{"compound": "YInN2", "space_group": "P4/nmm", "system": "-0.8% uniaxial strain along [110]", "method": "PET-MAD-S 1.6+D3(BJ) (machine-learned potential)", "volume [Å³ per atom]": 13.5}
{"compound": "TaNb3P4", "space_group": "Pm, #6", "method": "PET-OMAD-S (machine-learned potential)", "volume [Å³ per atom]": 16.5}
{"compound": "BaSrTi2O6", "space_group": "P4/mmm, #123", "system": "under uniaxial strain of +1.5% in the [001] direction", "method": "rigid-ion Morse (force field)", "volume [Å³ per atom]": 12.5}
{"compound": "Sb4Si3O12", "space_group": "I-43d, #220", "method": "PBE", "volume [Å³ per atom]": 15.0}
{"compound": "rock-salt GeS", "space_group": "Fm-3m, #225", "system": "P = 2.5 GPa", "lab value": "GeS (Pnma) at ambient pressure: volume 20.48 Å³/atom (diffraction)", "method": "r2SCAN", "volume [Å³ per atom]": 18.9}
{"compound": "YCu", "space_group": "Pm-3m, #221", "method": "PBEsol", "volume [Å³ per atom]": 20.1}
{"compound": "Li2CaSnO4", "space_group": "P-3m1", "method": "LDA", "volume [Å³ per atom]": 12.6}
{"compound": "hcp Mo", "lab value": "Mo (Im-3m): volume 15.58 Å³/atom (diffraction)", "method": "PET-OMAD-S (machine-learned potential)", "volume [Å³ per atom]": 15.6}
{"compound": "Mg2ZnO3", "space_group": "P-3m1, #164", "system": "-1.6% (0001) biaxial strain", "method": "PET-OMat-S (machine-learned potential)", "volume [Å³ per atom]": 9.6}
{"compound": "V2O5", "space_group": "Cmmm", "lab value": "V2O5 (Pmmn): volume 12.65 Å³/atom (diffraction)", "method": "PET-OMAD-S (machine-learned potential)", "volume [Å³ per atom]": 11.3}
{"compound": "MgZnO2", "space_group": "P3m1, #156", "system": "under uniaxial strain of +1.2% in the [0001] direction", "method": "PBE", "volume [Å³ per atom]": 12.3}
{"compound": "TaVSe5", "space_group": "I4mm, #107", "system": "P = 6 GPa", "method": "PBEsol", "volume [Å³ per atom]": 22.5}
{"compound": "Ti2TaMoSi4", "space_group": "Pmm2, #25", "system": "+1.5% (001) biaxial strain", "method": "PBEsol", "volume [Å³ per atom]": 14.9}
{"compound": "NiSi", "space_group": "F-43m, #216", "system": "P = 12 GPa", "lab value": "NiSi (Pnma) at ambient pressure: volume 12.15 Å³/atom (diffraction)", "method": "SevenNet-0 (machine-learned potential)", "volume [Å³ per atom]": 15.4}
{"compound": "SiTa", "space_group": "I-4m2, #119", "method": "PET-OMat-S (machine-learned potential)", "volume [Å³ per atom]": 16.8}
{"compound": "Ag3Cu2NiSn2", "space_group": "R3m, #160", "system": "P = 4 GPa", "method": "SevenNet-l3i5 (machine-learned potential)", "volume [Å³ per atom]": 16.2}
{"compound": "BaSrHf2S6", "space_group": "P-6m2, #187", "method": "MACE-MPA-0 (machine-learned potential)", "volume [Å³ per atom]": 25.6}
{"compound": "PdAl", "space_group": "Pnma", "method": "r2SCAN", "volume [Å³ per atom]": 14.4}
{"compound": "MoGe", "space_group": "P213, #198", "system": "+2% (001) biaxial strain", "method": "PBEsol", "volume [Å³ per atom]": 15.5}
{"compound": "ScFeTe3", "space_group": "Pm-3m", "method": "PBE", "volume [Å³ per atom]": 26.8}
{"compound": "CdSnO2", "space_group": "P21/m, #11", "system": "P = 9 GPa", "method": "PBE+D3(BJ)", "volume [Å³ per atom]": 15.2}
{"compound": "NiAs-type NiTe", "space_group": "P63/mmc", "system": "+1% biaxial strain in the (0001) plane", "lab value": "unstrained NiTe (P63/mmc): volume 18.15 Å³/atom (diffraction)", "method": "r2SCAN", "volume [Å³ per atom]": 18.5}
{"compound": "LaAlO3", "space_group": "Imma, #74", "lab value": "LaAlO3 (Pm-3m): volume 11.08 Å³/atom (diffraction)", "method": "SevenNet-l3i5 (machine-learned potential)", "volume [Å³ per atom]": 11.1}
{"compound": "CaSrNb2O6", "space_group": "P4/mmm", "method": "PBEsol", "volume [Å³ per atom]": 12.8}
{"compound": "Ag6SbAsO8", "space_group": "P23, #195", "method": "PBEsol", "volume [Å³ per atom]": 14.6}
{"compound": "CuGaAsBr", "space_group": "I212121, #24", "method": "PBE", "volume [Å³ per atom]": 24.6}
{"compound": "Al4SbAs3", "space_group": "P-43m", "system": "-0.75% biaxial strain in the (001) plane", "method": "r2SCAN", "volume [Å³ per atom]": 24.2}
{"compound": "Nb4ZrC2N3", "space_group": "P-6m2", "method": "PET-OMat-S (machine-learned potential)", "volume [Å³ per atom]": 11.7}
{"compound": "face-centered cubic Co", "system": "ferromagnetic configuration", "lab value": "Co (Fm-3m): volume 11.13 Å³/atom (diffraction)", "method": "PBE", "volume [Å³ per atom]": 11.0}
{"compound": "Zr3GeO8", "space_group": "I-42m, #121", "lab value": "volume 10.91 Å³/atom (diffraction)", "method": "PET-OMat-S (machine-learned potential)", "volume [Å³ per atom]": 11.2}
{"compound": "WMo3S6Se2", "space_group": "Pm", "system": "-1% uniaxial strain along [010]", "method": "PET-OMat-S+D3(BJ) (machine-learned potential)", "volume [Å³ per atom]": 18.0}
{"compound": "W3MoS8", "space_group": "Imm2, #44", "method": "MACE-MPA-0+D3(BJ) (machine-learned potential)", "volume [Å³ per atom]": 18.0}